Calculated properties

| Crystal | Space group | System | Method | Remark | Result | measured |
|---|---|---|---|---|---|---|
| lanthanum scandium aluminum oxide (La₂ScAlO₆) | I4/m | +2% (001) biaxial strain | GGA-PBE | - | electron effective mass 0.74 m_e | - |
| potassium hafnium oxide (K₂Hf₂O₅) | Pnna | -1.5% (001) biaxial strain | WC | - | calculated band gap 4.4 eV | - |
| GeSi3O8 | P2/m | -1% biaxial strain in the (001) plane | GGA-PBE | - | volume 8 Å³/atom | - |
| WMo₄As₃P₂ | Cm | -2% (010) biaxial strain | GGA-PBE | - | longest distance from Mo to its first shell of neighbours 2.549 Å; strain normal to the (010) plane 1.955 % | - |
| lead tin oxide (PbSnO₃) | Amm2 | - | HSE06@PBE | - | calculated band gap 2.2 eV | PbSnO3 (Fd-3m): band gap = 2.8 eV (powder, UV-vis diffuse reflectance) |
| RuNi intermetallic | P4/mmm | in the unit cell of RuIr | r²SCAN | - | magnetic moment 1.4 μB/atom | - |
| SnGeSiSe₆ | Cc | - | r²SCAN | - | mean distance from the Se site to its first shell of neighbours 2.329 Å | - |
| W₂Se₃S | R3m | - | r2SCAN+D3(BJ) | - | formation energy -0.7 eV/atom | - |
| cadmium tin oxide (CdSnO₃) | R32 | - | PBE+D3(BJ) | doubtful: the gap is so narrow that the bands may be inverted | hole mass (harmonic mean over directions) 1.718 m_e | - |
| hafnium tin oxide (Hf₃SnO₈) | P-4m2 | - | optB88-vdW | - | calculated band gap 2.6 eV | - |
| Ge₉Si | R3m | +2% [11-20] uniaxial strain | LDA | - | mean transverse strain -0.401 % | - |
| cubic SrZrO₃ | - | - | rigid-ion Morse (force field) | - | shear modulus (Hill average) 100.9 GPa; Young's modulus (Hill average) 255.5 GPa; energy relative to the Pnma structure 20.89 meV/atom; Poisson's ratio (Hill average) 0.266; longitudinal speed of sound in a polycrystal 7.771 km/s; transverse speed of sound in a polycrystal 4.390 km/s | SrZrO3 (Pnma): Poisson's ratio = 0.25; SrZrO3 (perovskite, Pnma): Young's modulus = 169.5 GPa (ceramic, pressureless sintered, nanoindentation) |
| monoclinic CuF₂ | - | -4.5% [001] uniaxial strain | MACE-MPA-0 (machine-learned potential) | not the ground state | energy relative to the unstrained cell 6.378 meV/atom; uniaxial stress, positive in tension -3.686 GPa | - |
| titanium niobium vanadium oxide (Ti₂NbVO₈) | Pmmm | - | GGA-PBEsol | - | density of states within about 0.4 eV of the Fermi level 0.422 states/eV per atom; spin polarisation near the Fermi level 58.48 %; largest spin moment on one atom 1.293 μB | - |
| 2H-SnS2 | P-3m1 | -3.6% biaxial strain in the (0001) plane | r2SCAN+D3(BJ) | - | energy relative to the unstrained cell 33.86 meV/atom; mean in-plane stress, positive in tension -6.885 GPa | - |
| RbAu intermetallic | Pm-3m | +2.25% (001) biaxial strain | HSE06@PBE | - | calculated band gap 0.5 eV | - |